First-principles data

crystal & space group & system & method & mean atomic volume [A^3/atom] & expt. \\
\hline
ordered CdSn$_{0.5}$Ge$_{0.5}$P$_{2}$ & I$\bar{4}$ & - & MACE-MPA-0+D3(BJ) (machine-learned potential) & 24 & - \\
BaCuO$_{2}$ & Cmcm & - & DFT-PBEsol & 16 & - \\
NbPd$_{3}$Ta & Cmcm & - & HSE12s & 16 & - \\
Na2PbGeSe4 & Cm & +0.75% biaxial strain in the (010) plane & DFT-HSE06 & 26 & - \\
Pd$_{2}$VW & Cmmm & - & DFT-PBEsol & 14 & - \\
NiZnSi & Imma & - & DFT-HSE06 & 14 & - \\
NaLi2Ag3C6 & R32 & - & r²SCAN+D3(BJ)-ATM+SOC & 18 & - \\
Ag$_{2}$CaMg$_{2}$ & I4/mmm & (100) in-plane biaxial strain of +1% & DFT-HSE06 & 24 & - \\
AsPRu & Pmn2$_{1}$ & (001) in-plane biaxial strain of +2% & DFT-r2SCAN & 16 & - \\
O$_{5}$Sr$_{4}$Zn & I4/mmm & - & DFT-PBEsol & 16 & - \\
Ga4P3N & Cm & - & PET-OMAD-S (machine-learned potential) & 18 & - \\
wurtzite AlSb & - & - & rSCAN & 29 & AlSb (F-43m): volume = 28.86 Å³/atom (diffraction) \\